{"formula": "CoPd3", "sg": "Cmmm, #65", "xc": "RPA@PBEsol", "remark": "doubtful: it includes the strain energy of another functional's geometry", "formation enthalpy [eV per atom]": -0.04}
{"formula": "Pt3Tl2SeS", "sg": "R3m, #160", "xc": "MACE-MPA-0 (machine-learned potential)", "remark": "doubtful: it relaxed to a cell whose proportions differ from the given one's by over 8%", "modulus of rigidity (Hill average) [GPa]": 3.97, "VRH Young's modulus [GPa]": 11.15, "stiffness matrix element C11 [GPa]": 45.72, "stiffness matrix element C12 [GPa]": 41.76, "stiffness matrix element C13 [GPa]": 20.78, "stiffness matrix element C33 [GPa]": 12.62}
{"formula": "Sr3Ga2As4", "sg": "C2/c", "case": "+1.6% biaxial strain in the (100) plane", "lab value": "unstrained Sr3Ga2As4 (C2/c): density = 4.847 g/cm³ (single crystal, 200 K, calculated from X-ray cell)", "xc": "hybrid DFT (HSE06)", "unit-cell edge length a [Å]": 13.42, "unit cell dimension b [Å]": 10.69, "length of lattice vector c [Å]": 6.938, "mass density [g cm⁻³]": 4.683, "average nearest-neighbor distance [Å]": 2.697, "shortest Ga nearest-neighbour distance [Å]": 2.485}
{"formula": "CoPt3Fe4", "sg": "C2/m", "xc": "hybrid DFT (HSE06)", "remark": "doubtful: it includes the strain energy of another functional's geometry", "formation enthalpy [eV per atom]": -0.31}
{"formula": "TaRuCoCu", "sg": "Pmmm", "xc": "MACE-MPA-0 (machine-learned potential)", "K0 [GPa]": 247}
{"formula": "Ni3In", "sg": "Pm-3m, #221", "case": "under +1.8% shear between [110] and [001]", "xc": "DFT (r2SCAN)", "net spin moment [μB/atom]": 0.23}
{"formula": "WMo", "sg": "Cmm2, #35", "case": "+2% (001) biaxial strain", "xc": "r2SCAN+rVV10", "calculated band gap [eV]": 0.00}
{"formula": "Ba2IrO4", "sg": "I4/mmm, #139", "case": "+1% (001) biaxial strain", "xc": "DFT (LDA)", "V/N [Å^3/atom]": 14.9}
{"formula": "C4H6Cl10Ge4", "sg": "P-1, #2", "case": "under uniaxial strain of -0.5% in the [010] direction", "xc": "MACE-MPA-0+D3(BJ) (machine-learned potential)", "V/N [Å^3/atom]": 20.8}
{"formula": "WAlO4", "sg": "Immm, #71", "case": "at 5 GPa", "lab value": "WAlO4 (C2/m) at ambient pressure: volume = 9.78 Å³/atom (diffraction)", "xc": "DFT (r2SCAN)", "V/N [Å^3/atom]": 10.0}
{"formula": "SnO", "sg": "Pmn2_1, #31", "case": "under +1.8% shear between [001] and [010]", "xc": "TASK", "remark": "doubtful: the differences between the cells may be largely numerical noise or rounding", "CBM effective mass [m₀]": 0.38}
{"formula": "Y2MnS4", "sg": "Cmc2_1, #36", "case": "FM ordering", "lab value": "Y2MnS4 (Y2MnS4 type, Cmc21): density = 3.94 g/cm³", "xc": "DFT (PBEsol)", "unit-cell edge length a [Å]": 3.741, "unit cell dimension b [Å]": 12.13, "length of lattice vector c [Å]": 12.66, "mass density [g cm⁻³]": 4.174, "average nearest-neighbor distance [Å]": 2.570}
{"formula": "Eu2Au4AgSn3", "sg": "P-4m2, #115", "xc": "PBEsol+SOC", "net spin moment [μB/atom]": 1.37}
{"formula": "IrBr2I2", "sg": "Cmmm", "xc": "rev-vdW-DF2", "formation enthalpy [eV per atom]": -0.46}
{"formula": "LaAu", "sg": "R-3m, #166", "xc": "DFT (r2SCAN)", "aggregate compressional wave velocity VP [km s⁻¹]": 2.820, "shear sound speed (polycrystalline) [km s⁻¹]": 1.090, "θD^el [K]": 118.6}
{"formula": "ZrHfCrC", "sg": "P-6m2", "case": "on the lattice of ZrWCrC", "xc": "DFT (PBEsol)", "density of states within about 0.2 eV of the Fermi energy [states/eV per atom]": 1.046, "largest local magnetic moment (spin contribution) [μ_B]": 0.000}
{"formula": "Sn2WMoSe8", "sg": "P3m1, #156", "case": "cell parameters taken from Sn2WMoS8", "xc": "r2SCAN+rVV10", "density of states within about 0.4 eV of the Fermi energy [states/eV per atom]": 0.236}
{"formula": "Mn2PtPdNi2", "sg": "P4/mmm", "case": "at 6 GPa", "xc": "hybrid DFT (HSE06)", "density of states within about 0.2 eV of the Fermi energy [states/eV per atom]": 0.329, "spin polarization near the Fermi level [%]": -34.96, "largest local magnetic moment (spin contribution) [μ_B]": 4.055}
{"formula": "Mg4HgS5", "sg": "R-3m", "xc": "DFT (r2SCAN)", "V/N [Å^3/atom]": 18.3}
{"formula": "Sn5Se4Te", "sg": "I4/mmm, #139", "xc": "DFT (LDA)", "remark": "doubtful: it includes the strain energy of another functional's geometry", "formation enthalpy [eV per atom]": -0.42}
{"formula": "CaIrCoSi2", "sg": "F222", "case": "I-4m2 order", "xc": "MACE-MPA-0 (machine-learned potential)", "V/N [Å^3/atom]": 16.0}
{"formula": "RuGe2", "sg": "Cmce, #64", "xc": "hybrid DFT (HSE06)", "calculated band gap [eV]": 0.00}
{"formula": "Co2Pt4AuCu", "sg": "P4mm", "xc": "PET-OMat-S (machine-learned potential)", "stiffness matrix element C44 [GPa]": 65.91, "Poisson's ratio (Voigt–Reuss–Hill average)": 0.345, "aggregate compressional wave velocity VP [km s⁻¹]": 4.018, "shear sound speed (polycrystalline) [km s⁻¹]": 1.955, "θD^el [K]": 268.9}
{"formula": "Ti5Al", "sg": "Cmmm, #65", "case": "+0.8% (001) biaxial strain", "xc": "DFT (PBEsol)", "remark": "doubtful: the average over energy may be far from the value at the Fermi level itself, and can even change the other way", "density of states within about 0.2 eV of the Fermi energy [states/eV per atom]": 1.265}
{"formula": "RuPt3", "sg": "P4/nmm, #129", "case": "at 2.5 GPa", "xc": "DFT (r2SCAN)", "unit-cell edge length a [Å]": 2.730, "length of lattice vector c [Å]": 15.84, "mass density [g cm⁻³]": 19.31, "average nearest-neighbor distance [Å]": 2.697, "shortest Ru nearest-neighbour distance [Å]": 2.598, "distance from ruthenium to the furthest atom in its first coordination sphere [Å]": 2.755}
{"formula": "Fe2Pd3Ni3", "sg": "Pmmm, #47", "case": "-1% (001) biaxial strain", "xc": "vdW-DF", "density of states within about 0.2 eV of the Fermi energy [states/eV per atom]": 0.780, "spin polarization near the Fermi level [%]": -62.70, "largest local magnetic moment (spin contribution) [μ_B]": 3.110}
{"formula": "Hf2Fe3Ni4", "sg": "C2/m, #12", "xc": "DFT (PBEsol)", "V/N [Å^3/atom]": 12.3}
{"formula": "ZnPb2S2Se", "sg": "C2, #5", "xc": "PET-OMAD-S (machine-learned potential)", "remark": "without LO-TO splitting", "top zone-centre optical mode [cm^-1]": 262}
{"formula": "Cd5Be3S7Te", "sg": "Cm, #8", "case": "under uniaxial strain of -3% in the [010] direction", "xc": "MACE-MPA-0 (machine-learned potential)", "V/N [Å^3/atom]": 21.8}
{"formula": "V2GeO6", "sg": "C2/m, #12", "case": "ferromagnetic (010) sheets with alternating magnetization", "xc": "MS-B86bl", "density of states within about 0.4 eV of the Fermi energy [states/eV per atom]": 0.315, "largest local magnetic moment (spin contribution) [μ_B]": 0.998}
{"formula": "Ta2GaC", "sg": "R-3m, #166", "xc": "PET-MAD-S 1.6 (machine-learned potential)", "formation enthalpy [eV per atom]": -0.55}
{"formula": "Li3MoO3Br3", "sg": "R3, #146", "xc": "DFT (r2SCAN)", "formation enthalpy [eV per atom]": -1.78}